Calculated properties

According to PET-MAD-S 1.6 (machine-learned potential), orthorhombic In$_2$Al$_3$P$_2$As$_3$ (Imm2, No. 44) has a bulk elastic modulus of 67 GPa. According to PBE, cubic barium calcium hydride (Ba$_3$CaH$_8$) (Pm$\bar{3}$m, No. 221) has a bulk elastic modulus of 31 GPa. According to PBEsol, trigonal Zn$_2$SeTe (P3m1, No. 156) has a bulk elastic modulus of 56 GPa. According to PET-OMAD-S+D3(BJ) (machine-learned potential), BaNa2S2 (P-3m1) has a bulk elastic modulus of 40 GPa. According to PET-MAD-S 1.6 (machine-learned potential), monoclinic intermetallic MgNbMo$_2$ (P2/m, No. 10) has a bulk elastic modulus of 167 GPa. According to PET-OMAD-S (machine-learned potential), rhombohedral GeCSi$_4$N$_8$ (R3m, No. 160) has a bulk elastic modulus of 211 GPa. According to PBEsol, HfOS (P213) has a bulk elastic modulus of 154 GPa. At the PBE level, tetragonal zirconium oxide (ZrO$_2$) (P4$_2$/nmc, No. 137) shows a bulk elastic modulus of 165 GPa. As measured, ZrO2 (P21/c) has a bulk modulus of 187 GPa (single crystal, average of single-crystal elastic constants from Brillouin scattering).